DFT results

## CNZr$_4$ [Cmmm, orthorhombic], +2% biaxial strain in the (010) plane, other dimensions held
r²SCAN results
mean distance to the nearest neighbour: 2.310 Å
shortest distance from Zr to its first shell of neighbours: 2.289 Å
longest distance from Zr to its first shell of neighbours: 2.341 Å

## ordered TaAl$_{0.75}$Ga$_{0.25}$B [Cm, monoclinic]
r²SCAN results
density: 10.21 g/cm³
mean distance to the nearest neighbour: 2.223 Å
lattice constant a: 6.660 Å
lattice constant b: 6.175 Å
lattice constant c: 7.448 Å
β of the conventional cell: 102.9 °

## Cd$_2$GeO$_4$ [C2/m, monoclinic]
r2SCANh results
computed band gap: 1.87 eV
expt.: Cd2GeO4 (Pnma): optical gap 3.15 eV (taken as an indirect transition, at an unstated temperature, from photoelectrolysis spectra)

## IrPtGeSi [Pmn21]
r²SCAN results
phonon-limited resistivity at 300 K: 21.6 μΩ cm